Within PBE+D3(BJ), a neutral vacant Mo site (Va_Mo) in WMoS₄ [P6̄m2] (24-atom cell) (remark: doubtful: the moment doesn't fit the electron count, so bands are partly filled on this k-mesh) is found to have a total spin moment per cell of 1.812 μ_B and a largest atomic spin magnetic moment of 0.237 μ_B.

Within LDA, Mg₄SeTe₃ [P3m1] (under -1% of biaxial strain in the (0001) plane (on the ordered crystal's own axes)) is found to have an a-axis lattice constant of 4.388 Å and a cell length c of 14.53 Å.

InGaNAs(112̄0) [P3m1] (5.6 Å film) was studied in PBEsol, where its ionisation energy equals 5.2 eV.

Within PBEsol, Hf₅ZrAl₂N₂ [Cm] is found to have a computed bandgap of 0.0 eV.

Within AM05, NbSiC2 [R3m] (remark: doubtful: it includes the strain energy of another functional's geometry) is found to have a ΔH_f of 0.1 eV/atom.

Within LDA, the (11-20) surface of RhCo [P-6m2] (9.2 Å film) is found to have a workfunction of 4.9 eV.

Within PBE+D3(BJ), a 2D slab of rhombohedral antimony triselenide [R3̄m] (3 layers) is found to have a cleavage energy E_cl of 0.4 J m⁻².

Within LDA, a neutral vacant Zn site (Va_Zn) (site 1 of 4) in MgZn₄S₄Se [Cm] (30-atom cell) (remark: doubtful) is found to have a total spin moment per cell of 0.192 μ_B and a largest atomic spin magnetic moment of 0.050 μ_B.

Within PBE, HfZrGeSiO₈ [I4̄] is found to have a mean atomic volume of 10 Å3/atom.

The (110) surface of GdVO4 [I41/amd] (10.3 Å film) was studied in LAK, where its ionisation energy equals 7.8 eV.

Within MACE-MPA-0 (machine-learned potential), PtNiGeSi [P2₁/m] is found to have a lowest zone-center optical phonon frequency (negative if imaginary) of 76.43 1/cm.

Within PBE, rutile MgF2 [P42/mnm] is found to have a mean atomic volume of 12 Å3/atom. When MgF2 (P42/mnm) is measured, the volume is 10.88 Å³/atom (diffraction).